Computed values

formula; space group; system; experiment; method; result
BaY2O4; Pnma, no. 62; temperature: 300; thermal conductivity 3.9 W/(m K) (polycrystal, 88% dense, 298 K, laser flash with Neumann-Kopp heat capacity); Boltzmann equation in r2SCAN; "mean lattice thermal conductivity in r2SCAN at 300 K 5.3 W/(m K); lattice thermal conductivity in its worst direction at 300 K by the Boltzmann equation in r2SCAN 3.11 W/(m K); ratio of the best direction's lattice thermal conductivity to the worst's at 300 K by the Boltzmann equation in r2SCAN 2.77; mean width of the phonons, as a share of their frequency, at 300 K by the Boltzmann equation in r2SCAN 2.1 %; share of the lattice thermal conductivity that is tunnelling between modes at 300 K by the Boltzmann equation in r2SCAN 7 %"
antifluorite Ca2Ge; -; temperature: 300; -; Boltzmann equation in r2SCAN; "mean lattice thermal conductivity in r2SCAN at 300 K 6.5 W/(m K); lattice thermal conductivity in its worst direction at 300 K by the Boltzmann equation in r2SCAN 6.52 W/(m K); ratio of the best direction's lattice thermal conductivity to the worst's at 300 K by the Boltzmann equation in r2SCAN 1.00; mean width of the phonons, as a share of their frequency, at 300 K by the Boltzmann equation in r2SCAN 1.6 %; share of the lattice thermal conductivity that is tunnelling between modes at 300 K by the Boltzmann equation in r2SCAN 4 %"
hexagonal Li2O2; P63/mmc; temperature: 300; -; Boltzmann equation in r2SCAN; "mean lattice thermal conductivity in r2SCAN at 300 K 6.74 W/(m K); lattice thermal conductivity in its worst direction at 300 K by the Boltzmann equation in r2SCAN 5.65 W/(m K); ratio of the best direction's lattice thermal conductivity to the worst's at 300 K by the Boltzmann equation in r2SCAN 1.29; mean width of the phonons, as a share of their frequency, in r2SCAN at 300 K 4.0 %; share of the lattice thermal conductivity that is tunnelling between modes at 300 K by the Boltzmann equation in r2SCAN 8 %"
K2ZnO2; I4/mmm, no. 139; temperature: 300; -; Boltzmann equation in r2SCAN; mean lattice thermal conductivity in r2SCAN at 300 K 3.57 W/(m K)
Cs2RbSbO3; P213, no. 198; temperature: 300; -; Boltzmann equation in r2SCAN; "mean lattice thermal conductivity in r2SCAN at 300 K 0.53 W/(m K); lattice thermal conductivity in its worst direction at 300 K by the Boltzmann equation in r2SCAN 0.53 W/(m K); ratio of the best direction's lattice thermal conductivity to the worst's at 300 K by the Boltzmann equation in r2SCAN 1.00; mean width of the phonons, as a share of their frequency, at 300 K by the Boltzmann equation in r2SCAN 6.8 %; share of the lattice thermal conductivity that is tunnelling between modes at 300 K by the Boltzmann equation in r2SCAN 35 %"
Ba2RhPaO6; Fm-3m; temperature: 300; -; Boltzmann equation in r2SCAN; mean lattice thermal conductivity in r2SCAN at 300 K 6.69 W/(m K)
ZnO; F-43m, no. 216; -; ZnO (P63mc): thermal conductivity 0.6 W/(cm K); Boltzmann equation in r2SCAN; mean lattice thermal conductivity in r2SCAN at 300 K 52.98 W/(m K)
KCaF3; Cmcm, no. 63; temperature: 300; -; Boltzmann equation in r2SCAN; mean lattice thermal conductivity in r2SCAN at 300 K 2.63 W/(m K)
TiSnO4; P2/c, no. 13; -; -; Boltzmann equation in r2SCAN; mean lattice thermal conductivity in r2SCAN at 300 K 11.7 W/(m K)
Ag2CuAsS4; I-4, no. 82; -; -; Boltzmann equation in r2SCAN; mean lattice thermal conductivity in r2SCAN at 300 K 0.42 W/(m K)
LiMgAlH6; P321, no. 150; temperature: 300; -; Boltzmann equation in r2SCAN; "mean lattice thermal conductivity in r2SCAN at 300 K 10.6 W/(m K); lattice thermal conductivity in its worst direction at 300 K by the Boltzmann equation in r2SCAN 10.07 W/(m K); ratio of the best direction's lattice thermal conductivity to the worst's at 300 K by the Boltzmann equation in r2SCAN 1.15; mean width of the phonons, as a share of their frequency, at 300 K by the Boltzmann equation in r2SCAN 1.4 %; share of the lattice thermal conductivity that is tunnelling between modes at 300 K by the Boltzmann equation in r2SCAN 4 %"
post-perovskite CaPtO3; -; temperature: 300; -; Boltzmann equation in r2SCAN; mean lattice thermal conductivity in r2SCAN at 300 K 26.6 W/(m K)
Sm3Ga5HfO14; P3; temperature: 300; -; Boltzmann equation in r2SCAN; "mean lattice thermal conductivity in r2SCAN at 300 K 1.39 W/(m K); lattice thermal conductivity in its worst direction at 300 K by the Boltzmann equation in r2SCAN 1.19 W/(m K); ratio of the best direction's lattice thermal conductivity to the worst's at 300 K by the Boltzmann equation in r2SCAN 1.49; mean width of the phonons, as a share of their frequency, in r2SCAN at 300 K 3.4 %; share of the lattice thermal conductivity that is tunnelling between modes at 300 K by the Boltzmann equation in r2SCAN 37 %"
RhAsSe; P213; -; -; Boltzmann equation in r2SCAN; mean lattice thermal conductivity in r2SCAN at 300 K 26.5 W/(m K)
BiScO4; Cmmm, no. 65; temperature: 300; -; Boltzmann equation in r2SCAN; mean lattice thermal conductivity in r2SCAN at 300 K 22.8 W/(m K)
Rb2MgSiO4; Cmc21, no. 36; temperature: 300; -; Boltzmann equation in r2SCAN; "mean lattice thermal conductivity in r2SCAN at 300 K 1.39 W/(m K); lattice thermal conductivity in its worst direction at 300 K by the Boltzmann equation in r2SCAN 0.77 W/(m K); ratio of the best direction's lattice thermal conductivity to the worst's at 300 K by the Boltzmann equation in r2SCAN 2.49; mean width of the phonons, as a share of their frequency, at 300 K by the Boltzmann equation in r2SCAN 3.9 %; share of the lattice thermal conductivity that is tunnelling between modes at 300 K by the Boltzmann equation in r2SCAN 18 %"
LaAcO3; P3m1, no. 156; temperature: 300; -; Boltzmann equation in r2SCAN; mean lattice thermal conductivity in r2SCAN at 300 K 3.6 W/(m K)
Li2SrHfF8; I-4, no. 82; temperature: 300; -; Boltzmann equation in r2SCAN; "mean lattice thermal conductivity in r2SCAN at 300 K 2.5 W/(m K); lattice thermal conductivity in its worst direction at 300 K by the Boltzmann equation in r2SCAN 2.45 W/(m K); ratio of the best direction's lattice thermal conductivity to the worst's at 300 K by the Boltzmann equation in r2SCAN 1.03; mean width of the phonons, as a share of their frequency, at 300 K by the Boltzmann equation in r2SCAN 3.1 %; share of the lattice thermal conductivity that is tunnelling between modes at 300 K by the Boltzmann equation in r2SCAN 16 %"
GaF3; R-3c; -; -; Boltzmann equation in r2SCAN; mean lattice thermal conductivity in r2SCAN at 300 K 11.71 W/(m K)
Ra2IBrF2; P4mm, no. 99; temperature: 300; -; Boltzmann equation in r2SCAN; mean lattice thermal conductivity in r2SCAN at 300 K 1.08 W/(m K)
RbB3O5; P212121, no. 19; temperature: 300; -; Boltzmann equation in r2SCAN; "mean lattice thermal conductivity in r2SCAN at 300 K 1.51 W/(m K); lattice thermal conductivity in its worst direction at 300 K by the Boltzmann equation in r2SCAN 1.10 W/(m K); ratio of the best direction's lattice thermal conductivity to the worst's at 300 K by the Boltzmann equation in r2SCAN 1.72; mean width of the phonons, as a share of their frequency, at 300 K by the Boltzmann equation in r2SCAN 2.8 %; share of the lattice thermal conductivity that is tunnelling between modes at 300 K by the Boltzmann equation in r2SCAN 22 %"
Na2Sn2O5; Cmcm, no. 63; temperature: 300; -; Boltzmann equation in r2SCAN; "mean lattice thermal conductivity in r2SCAN at 300 K 6.23 W/(m K); lattice thermal conductivity in its worst direction at 300 K by the Boltzmann equation in r2SCAN 2.64 W/(m K); ratio of the best direction's lattice thermal conductivity to the worst's at 300 K by the Boltzmann equation in r2SCAN 4.64; mean width of the phonons, as a share of their frequency, in r2SCAN at 300 K 2.3 %; share of the lattice thermal conductivity that is tunnelling between modes at 300 K by the Boltzmann equation in r2SCAN 6 %"
LuPaO4; I41/amd; temperature: 300; -; Boltzmann equation in r2SCAN; mean lattice thermal conductivity in r2SCAN at 300 K 9.3 W/(m K)
Ra2WO5; Pna21; temperature: 300; -; Boltzmann equation in r2SCAN; "mean lattice thermal conductivity in r2SCAN at 300 K 1.32 W/(m K); lattice thermal conductivity in its worst direction at 300 K by the Boltzmann equation in r2SCAN 0.94 W/(m K); ratio of the best direction's lattice thermal conductivity to the worst's at 300 K by the Boltzmann equation in r2SCAN 2.09; mean width of the phonons, as a share of their frequency, at 300 K by the Boltzmann equation in r2SCAN 3.5 %; share of the lattice thermal conductivity that is tunnelling between modes at 300 K by the Boltzmann equation in r2SCAN 25 %"